First-principles data

Crystal & Space group & System & Functional & Remark & Result & measured \\
\hline
cobalt nickel silicide Co$_{2}$NiSi$_{6}$ & I4/mmm, no. 139 & -1% [100] uniaxial strain & DFT-PBE & without LO-TO splitting & highest phonon wavenumber at q = 0 (without LO–TO splitting) 395 cm-1 & - \\
mercuric oxide (HgO) & P3$_{2}$21, no. 154 & -0.75% [1$\bar{1}$00] uniaxial strain & HSE06@PBE & - & calculated electronic band gap 2.2 eV & unstrained HgO (Pnma): band gap = 1.9 eV (powder) \\
BaPdO2 & P4/mmm & - & AM05 & doubtful & DOS near E$_{F}$ (about ±0.4 eV) 0.489 states/eV per atom & - \\
NbRu$_{2}$ intermetallic & Fd$\bar{3}$m, no. 227 & - & DFT-PBE & - & DOS near E$_{F}$ (about ±0.2 eV) 1.255 states/eV per atom & - \\
PbTiNAs & P3m1, no. 156 & - & DFT-PBEsol & doubtful: it includes the strain energy of another functional's geometry & formation enthalpy -0.5 eV per atom & - \\
WCuAl$_{10}$ intermetallic & R$\bar{3}$, no. 148 & - & PET-OMat-S (machine-learned potential) & - & G$_{H}$ 30.66 GPa; polycrystalline Young's modulus (Hill) 83.68 GPa; C$_{11}$ 147.7 GPa; C$_{12}$ 77.62 GPa; C$_{13}$ 70.78 GPa; C$_{33}$ 201.6 GPa & - \\
sodium platinum oxide Na$_{3}$PtO$_{2}$ & P4$_{2}$/mnm, no. 136 & - & DFT-PBE & doubtful & DOS near E$_{F}$ (about ±0.4 eV) 0.740 states/eV per atom & - \\
monoclinic TaMo2ReS8 & P2/m, #10 & - & r2SCAN+D3(BJ) & - & cell volume per atom 18 Å³/atom & - \\
hafnium oxide (HfO$_{2}$) & I4/m, no. 87 & - & DFT-PBEsol & - & G$_{H}$ 46.02 GPa; polycrystalline Young's modulus (Hill) 121.1 GPa; C$_{11}$ 173.5 GPa; C$_{12}$ 115.8 GPa; C$_{13}$ 47.88 GPa; C$_{33}$ 217.9 GPa & HfO2 (P21/c): shear modulus = 109.2 GPa (powder, sonic resonance at room temperature); HfO2 (phase not stated): Young's modulus = 220 GPa \\
tantalum titanium vanadium silicide TaTi$_{2}$VSi$_{4}$ & Pmm2, no. 25 & external pressure of 16 GPa & DFT-PBEsol & - & cell volume per atom 13 Å³/atom & - \\
BiSbSe$_{3}$ & - & nanosheet & DFT-HSE06 & doubtful & ionization energy 6.0 eV & - \\
MgZnO2 & P-4m2 & +2.4% biaxial strain in the (100) plane & PET-MAD-S 1.6+D3(BJ) (machine-learned potential) & - & E(ε) − E(0) 9.683 meV/atom; direction-averaged in-plane stress σ$_{ip}$ (positive for tension) 5.571 GPa & - \\
rubidium tetrachlorocuprate (Rb$_{2}$CuCl$_{4}$) & Cmce, no. 64 & ε$_{biax}$ = +1% in the (001) plane & vdW-DF-cx & - & maximum site-projected spin moment 0.452 μ_B & - \\
SrRuO3 & Imma & +3% biaxial strain in the (001) plane & CHGNet 0.3.0 (machine-learned potential) & - & E(ε) − E(0) 11.86 meV/atom; direction-averaged in-plane stress σ$_{ip}$ (positive for tension) 5.044 GPa & - \\
hafnium platinum silicide HfPtSi & Pnma, no. 62 & - & DFT-PBEsol & - & G$_{H}$ 111.5 GPa; polycrystalline Young's modulus (Hill) 283.5 GPa & - \\
SnGe & P63mc & -1.2% uniaxial strain along [0001] & DFT (LDA) & - & DOS near E$_{F}$ (about ±0.2 eV) 0.026 states/eV per atom; E(ε) − E(0) 1.491 meV/atom; uniaxial stress (+ tensile, − compressive) -1.481 GPa & - \\
Fe2RhCo & P4/mmm & - & PET-OMat-S (machine-learned potential) & - & cell volume per atom 13 Å³/atom & - \\
niobium tetraiodide (NbI$_{4}$) & P4/mcc, no. 124 & - & MACE-MPA-0 (machine-learned potential) & doubtful: it relaxed to a cell whose proportions differ from the given one's by over 8% & cell volume per atom 41 Å³/atom & - \\
1T-PtSe2 & P-3m1 & +1% uniaxial strain along [0001] & PBE+D3(BJ) & without LO-TO splitting & highest phonon wavenumber at q = 0 (without LO–TO splitting) 217 cm-1 & - \\
GeSiCSn & Pmm2 & at 12 GPa & DFT-r2SCAN & - & cell volume per atom 16 Å³/atom & - \\
AgCuPdSn intermetallic & Pm, no. 6 & - & WC & - & DOS near E$_{F}$ (about ±0.2 eV) 0.355 states/eV per atom & - \\
MgAl intermetallic & R$\bar{3}$m, no. 166 & -1% [1$\bar{1}$00] uniaxial strain & MEAM (force field) & without LO-TO splitting & highest phonon wavenumber at q = 0 (without LO–TO splitting) 293 cm-1 & - \\
lithium nickel hydride LiNiH$_{2}$ & P4/mmm, no. 123 & external pressure of 10 GPa & DFT (LDA) & - & DOS near E$_{F}$ (about ±0.2 eV) 0.163 states/eV per atom; Fermi velocity averaged over the Fermi surface 7.554 10⁵ m/s & - \\
ordered Hf$_{0.8}$Zr$_{0.2}$N & R$\bar{3}$m, no. 166 & - & rev-vdW-DF2 & - & formation enthalpy -2.1 eV per atom & - \\
tantalum niobium carbide TaNb$_{2}$C$_{3}$ & P$\bar{3}$m1, no. 164 & - & DFT-PBE & - & cell volume per atom 11 Å³/atom & - \\
GeC4Si3 & P3m1 & - & DFT-PBE & - & orientationally averaged effective hole mass (harmonic average) 0.608 m0 & - \\
silver tellurite (Ag$_{2}$TeO$_{3}$) & C2/m, no. 12 & -3% uniaxial deformation along [100], cell otherwise fixed & DFT-PBEsol & doubtful & orientationally averaged effective hole mass (harmonic average) 1.087 m0 & - \\
CoPt intermetallic & P4/mmm, no. 123 & using the PdPt cell parameters & DFT-PBEsol & - & mean NN distance 2.750 Å; Co-site bond length averaged over the 12 nearest neighbours 2.751 Å & - \\
wurtzite AlN & P63mc & - & DFT-HSE06 & - & calculated electronic band gap 5.6 eV & band gap = 6.1 eV (wurtzite, single crystal, 1.7 K, optical reflectance plus estimated exciton binding energy) \\
Co2Pd2GeSi3 & Pm & - & DFT-r2SCAN & - & DOS near E$_{F}$ (about ±0.2 eV) 0.286 states/eV per atom & - \\
MgLu2O4 & I4/mmm & - & LAK & - & orientationally averaged effective hole mass (harmonic average) 1.354 m0 & - \\
LuN & Fm-3m & - & DFT-PBE & - & cell volume per atom 13 Å³/atom & volume = 13.53 Å³/atom (diffraction) \\